{"compound": "triclinic C18H10S4", "space_group": "#2", "system": "at 8 GPa", "method": "r2SCAN+rVV10", "volume per atom [A^3/atom]": 9.1}
{"compound": "alpha-SnO", "space_group": "#129", "system": "under +1.2% shear between [001] and [110]", "method": "HISS", "computed band gap [eV]": 0.47, "lab value": "unstrained SnO (P4/nmm): band gap = 0.7 eV (indirect, approximate)"}
{"compound": "hexagonal MnGe", "space_group": "#191", "system": "ferromagnetic order", "method": "HSE06", "remark": "doubtful", "volume per atom [A^3/atom]": 18.6}
{"compound": "hexagonal TiCo3B2", "space_group": "#191", "method": "PBEsol", "bulk elastic modulus [GPa]": 269}
{"compound": "monoclinic NbAs2", "space_group": "#12", "system": "-1.2% (001) biaxial strain", "method": "r²SCAN", "lattice parameter a [angstrom]": 9.258, "lattice constant b [angstrom]": 3.374, "length of lattice vector c [angstrom]": 7.848, "theoretical density [g cm⁻³]": 7.514, "average distance from each atom to its closest neighbor [angstrom]": 2.592, "min. Nb–1NN distance [angstrom]": 2.664, "lab value": "NbAs2 (C2/m): a = 9.354, b = 3.381, c = 7.799 Å (on the paper's own axes); unstrained NbAs2 (monoclinic, C2/m): density = 7.41 g/cm³"}
{"compound": "orthorhombic Al5PAs4", "space_group": "#44", "method": "PBEsol", "remark": "without LO-TO splitting", "highest phonon wavenumber at q = 0 (without LO–TO splitting) [1/cm]": 420}
{"compound": "HfSeI2", "space_group": "R3m", "method": "vdW-DF2", "effective mass of electrons [mₑ]": 2.05}
{"compound": "C8H10", "space_group": "P21/c", "system": "at 1 GPa", "method": "HSE06+D3", "computed direct band gap [eV]": 5.261}